At the evGW0@PBEsol level, CdSiP2 [I-42d] (-2.4% uniaxial strain along [110], other dimensions held) shows a calculated band gap of 1.88 eV. Experimentally, unstrained CdSiP2 (I-42d) has a band gap of 2.2 eV.
At the DFT (PBEsol) level, LiZrPdTl [P-43m] shows a formation energy of -0.38 eV/atom.